Computed values

r²SCAN run on Zr4N4Cl3Br, sheet (remark: doubtful) finished: ionization potential = 6.8 eV
PBE+D3(BJ) run on WSSe (space group Pm), sheet, 1L (remark: doubtful) finished: ionization potential = 5.0 eV
r²SCAN run on Pb4SSeTe2 (010) (space group C2/m), 8.8 Å slab finished: ionization potential = 4.9 eV
LDA run on SiS2, (110) film, ~10 Å thick, outermost S replaced by O finished: ionization potential = 7.4 eV
PBEsol run on InSb2Se4Br, sheet finished: ionization potential = 5.6 eV
LAK run on TiO2(B) (space group C2/m), (001)-oriented surface, 6.3 Å slab finished: ionization potential = 7.3 eV [experiment: TiO2 (P42/mnm): ionisation energy 7.36 eV (single crystal, (001) face, photoelectron spectroscopy)]
PBEsol+D3(BJ) run on Sr2InPO6 (110) (space group Fm-3m), 10.9 Å slab finished: ionization potential = 5.3 eV
HSE06@PBE run on orthorhombic SnSe (space group Pnma), sheet, 1L finished: ionization potential = 4.7 eV [experiment: SnSe (orthorhombic (GeS-type, Pnma)): ionisation energy 4.92 eV ((100) face, XPS secondary cut-off)]
r²SCAN+rVV10 run on La2ScInO6 (space group P21/c), (010) surface, 5.9 Å film finished: ionization potential = 5.6 eV
PBE run on wurtzite InP (11-20), 8.3 Å slab finished: ionization potential = 5.4 eV [experiment: InP (phase not stated): ionisation energy 5.69 eV (photothreshold)]
PBEsol run on Sc2O3 (0001) (space group R-3c), 7.1 Å slab finished: ionization potential = 8.4 eV
rev-vdW-DF2 run on alpha-SnO (space group P4/nmm), sheet, 2 layers thick finished: ionization potential = 4.7 eV [experiment: SnO (P4/nmm): ionisation energy 4.65 eV (film, p-type, measured in air, photoelectron spectroscopy in air)]
SCAN run on BiSbSeTe2, sheet finished: ionization potential = 5.4 eV
PBE run on SnSSe, neutral vacant sulfur site (VS) in a sheet, cell size N_atoms = 36 (remark: doubtful) finished: ionization potential = 5.6 eV
r²SCAN run on fluorite-type BaCl2 (110), 15.5 Å slab finished: ionization potential = 6.5 eV
PBE+D3 run on Cd4S3Se (010) (space group Cm), 8.5 Å slab finished: ionization potential = 6.0 eV
RPBE run on ScInN2, (11-20) film, ~7 Å thick, outermost Sc replaced by Ga finished: ionization potential = 5.6 eV
revPBE run on LuF3 (10-10) (space group P-3m1), 10.1 Å slab finished: ionization potential = 8.5 eV
LDA run on MoSeTe (space group Cm), sheet, 3 layers thick (remark: doubtful) finished: ionization potential = 4.5 eV
PBE run on BiSb (space group R3m), (11-20) surface, 4.5 Å film finished: ionization potential = 4.4 eV
PBE run on TlBiTe2 (11-20) (space group R-3m), 4.5 Å slab finished: ionization potential = 4.6 eV
rSCAN run on YInN2 (100) (space group P4/nmm), 8.6 Å slab finished: ionization potential = 3.9 eV
LDA run on Cs2SnI6 (space group Fm-3m), (111) surface, 13.9 Å film finished: ionization potential = 5.9 eV [experiment: Cs2SnI6 (Fm-3m): ionisation energy 5.94 eV (powder, 300 K, UPS)]
PBE run on tetragonal ZrOS (100) (space group P4/nmm), 9.0 Å slab finished: ionization potential = 5.9 eV
PBE+D3(BJ) run on beta-Si3N4 (0001), 7.3 Å slab finished: ionization potential = 6.0 eV
PBE run on Mg3ZnO4 (space group P4/mmm), (110) surface, 10.7 Å film finished: ionization potential = 4.9 eV
PBE run on GaP (110), 11.7 Å slab finished: ionization potential = 5.3 eV [experiment: ionisation energy 6.01 eV ((110) face)]
PBEsol run on ZrO2 (space group Pca21), (100) surface, 10.5 Å film finished: ionization potential = 7.3 eV
PBE0+D4 run on InGaZnO4 (11-20) (space group R3m), 8.4 Å slab (remark: doubtful: the cell's symmetry or starting geometry may have kept it from a lower structure) finished: ionization potential = 7.5 eV
LDA run on AgCl, (001) film, ~11 Å thick, outermost Ag replaced by Na finished: ionization potential = 5.0 eV
HSE06@PBE run on MgAs2O6 (100) (space group P4_2/mnm), 4.5 Å slab finished: ionization potential = 9.7 eV
r²SCAN+rVV10 run on PbO (space group P4/nmm), sheet, 4 layers finished: ionization potential = 4.4 eV